First-principles data

AuAlSeS (P-1) by r2SCAN+rVV10 (remark: doubtful: it includes the strain energy of another functional's geometry) => AuAlS2–AuAlSe2 mixing energy (C2/c endmembers as reference) 16.45 meV atom⁻¹
rock-salt InAs (Fm-3m), +2% biaxial strain in the (001) plane by DFT (r2SCAN) => calculated E_gap 0.00 eV [experiment: unstrained InAs (F-43m): band gap = 0.41 eV (12 K, photoluminescence)]